Compound	Symmetry	System	Functional	Remark	Result	measured
alpha-CsCl	Pm-3m	-	r²SCAN	-	formation energy -2.2 eV/atom	formation enthalpy = -433 kJ/mol, or -2.244 eV/atom (CsCl type, 298 K)
Sr4ZrN4	P-1, #2	-	derived from AMSET without the carriers' screening of phonons (r2SCAN's bands fitted to HSE06's, with spin-orbit coupling), and from the phonons' Boltzmann equation (r2SCAN+rVV10)	-	peak figure of merit with holes at 600 K for the lattice scaled from 300 K 0.070	-
Ru3AlSi2	P4/mmm, #123	-	r²SCAN	-	theoretical band gap 0.0 eV	-
MoFeSi	Pnma, #62	-	r²SCAN	-	density 7.63 g/cm³; energy above competing phases 31 meV/atom; cohesive energy 5.29 eV/atom; states at Fermi level 0.52 per eV per atom	-
HfZrTi2Sb2 (110) surface	I4mm, #107	-	GGA-PBEsol	-	work function 3.4 eV	-
Sr2La2O5	C2/c	temperature: 600, bands: hse06, carriers: electrons, doping: 19	AMSET without the carriers' screening of phonons (r2SCAN's bands fitted to HSE06's, with spin-orbit coupling)	-	mobility of electrons at 600 K by AMSET 5 cm²/(V s); mobility of electrons at 600 K by AMSET along the second-best axis 5 cm²/(V s); share of polar phonons in the pure crystal's scattering of electrons at 600 K 98 %; rate at which polar phonons scatter electrons in the pure crystal at 600 K 441.6 per ps; mobility with 10¹⁹ electrons per cm³ at 600 K by AMSET 5 cm²/(V s); conductivity with 10¹⁹ electrons per cm³ at 600 K by AMSET 7 S/cm	-
Sr3Ge2P4	P21/c	-	r2SCAN+rVV10	-	bulk modulus 55 GPa	-
Ag2BeSiTe4	I-4	-	HSE	-	least vertical distance from the electrons' band to the next, near its edge, in HSE06, up to 5 eV 0.41 eV	-
rock-salt strontium telluride	Fm-3m, #225	-	HSE	-	complexity factor of the electrons in HSE06 4; electron mass in HSE06, in the lightest direction 0.35 mₑ; electron mass in HSE06, in the heaviest direction 0.35 mₑ; least vertical distance from the electrons' band to the next, near its edge, in HSE06 2.27 eV; assured complexity factor of the electrons in HSE06 4; assured density-of-states mass of the electrons in HSE06 0.88 mₑ	-
MgCd3S4	Pmn21	(010) surface	r²SCAN	-	surface energy 0.5 J/m2	-
Be2PN3	Cmc2_1, #36	-	G0W0 from r2SCAN	-	theoretical least direct gap by G0W0 with spin-orbit coupling 7.33 eV; theoretical excess of the least direct gap over the band gap by G0W0 with spin-orbit coupling 0.14 eV	-
LiLa3Ti4O12	Cm	-	r2SCAN+rVV10	-	bulk modulus 185 GPa	-
PrHg6	P4/mmm, #123	-	r²SCAN	-	density 12.24 g/cm³; energy above competing phases 22 meV/atom; states at Fermi level 0.48 per eV per atom	-
BaCu2Sn2	C2/m, #12	-	r2SCAN+rVV10	-	magnetic moment 0.0 μB/atom	-
SnBi4Po7	P-3m1	-	optB86b-vdW	-	magnetic moment 0.0 μB/atom	-
Sb2S3 (antimony trisulfide)	P2_1/c, #14	-	r2SCAN+rVV10	-	lattice thermal conductivity along a at 300 K by the Boltzmann equation in r2SCAN 1.89 W/(m K); lattice thermal conductivity along b at 300 K by the Boltzmann equation in r2SCAN 0.75 W/(m K); lattice thermal conductivity along c at 300 K by the Boltzmann equation in r2SCAN 2.97 W/(m K); free path beyond which half of the heat is carried at 300 K by the Boltzmann equation in r2SCAN 21.2 nm; mean lattice thermal conductivity with one isotope of each element at 300 K by the Boltzmann equation in r2SCAN 1.93 W/(m K); share of the heat-carrying phonons' scattering that is by four-phonon collisions at 300 K by the Boltzmann equation in r2SCAN 9.5 %	Sb2S3 (Pnma): thermal conductivity = 1.3 W/(m K) (300 K)
Ir2InB2 (101) surface	I4/mmm, #139	-	r²SCAN	-	work function 4.7 eV	-
Cd2Si2AsP3	C2, #5	-	TASK	-	theoretical band gap 2.0 eV	-
rock-salt YN	Fm-3m	-	HSE	-	theoretical least direct gap 1.56 eV	smallest direct gap = 1.45 eV (powder, optical absorption edge)
Re17Fe12	I-43m, #217	-	r²SCAN	-	density 16.42 g/cm³; energy above competing phases 79 meV/atom; cohesive energy 6.27 eV/atom; states at Fermi level 0.62 per eV per atom	-
V3AsN	Cmcm, #63	-	GGA-PBEsol	-	shear modulus 82 GPa; Young's modulus 218 GPa	-
Mg3CuGa3	C2/m, #12	-	r²SCAN	-	spin polarisation of the current, negative for the minority spin 0.00 %; lowest plasma frequency of any direction 4.75 eV; highest plasma frequency of any direction 6.49 eV; resistivity times mean free path 14.3 10⁻¹⁶ Ω m²; resistivity times mean free path, along the best axis 11.2 10⁻¹⁶ Ω m²; resistivity times mean free path, along the worst axis 18.0 10⁻¹⁶ Ω m²	-
GeAs4Se4	P-3m1, #164	-	r2SCAN with spin-orbit coupling	-	band gap by r2SCAN with spin-orbit coupling 0.04 eV	-
Hg2SiF5 (10-1) surface	P2_1/m, #11	-	r2SCAN+rVV10	perhaps lowered by a distortion	surface energy 0.2 J/m2	-
WB4 (tungsten tetraboride)	P6_3/mmc, #194	(20-21) surface plane	r²SCAN	-	work function 5.2 eV	-
Ag2MgGeTe4	I-4, #82	-	HSE	-	theoretical band gap 1.1 eV	-
CuCd2GaTe4	I-42m, #121	-	Boltzmann equation in r2SCAN+rVV10	-	share of the lattice thermal conductivity that is tunnelling between modes at 300 K by the Boltzmann equation in r2SCAN 2.35 %; ratio of the best direction's lattice thermal conductivity to the worst's at 300 K by the Boltzmann equation in r2SCAN 1.19; lattice thermal conductivity in its worst direction at 300 K by the Boltzmann equation in r2SCAN 3.82 W/(m K); mean width of the phonons, as a share of their frequency, at 300 K by the Boltzmann equation in r2SCAN 1.84 %; mean lattice thermal conductivity at 300 K by the Boltzmann equation in r2SCAN 4.32 W/(m K)	-
orthorhombic calcium metagermanate perovskite	-	-	DD-r2SCANH with spin-orbit coupling	-	theoretical band gap 5.1 eV	-
InP3O9 (indium metaphosphate)	Cc, #9	-	r²SCAN	-	static dielectric constant 6	-
TiP2O7 (titanium pyrophosphate)	P2_1, #4	-	r2SCAN+U	-	volume 13 Å³/atom	-
triclinic nickel metavanadate	-	-	r2SCAN+U	without scattering by spins	lattice thermal conductivity along a at 300 K by the Boltzmann equation in r2SCAN+U 6.27 W/(m K); lattice thermal conductivity along b at 300 K by the Boltzmann equation in r2SCAN+U 5.48 W/(m K); lattice thermal conductivity along c at 300 K by the Boltzmann equation in r2SCAN+U 5.91 W/(m K); lattice thermal conductivity in its best direction at 300 K by the Boltzmann equation in r2SCAN+U 6.86 W/(m K); mean lattice thermal conductivity with one isotope of each element at 300 K by the Boltzmann equation in r2SCAN+U 5.84 W/(m K)	-
Hf2Ga (001) surface	I4/mcm, #140	-	r²SCAN	-	work function 4.6 eV	-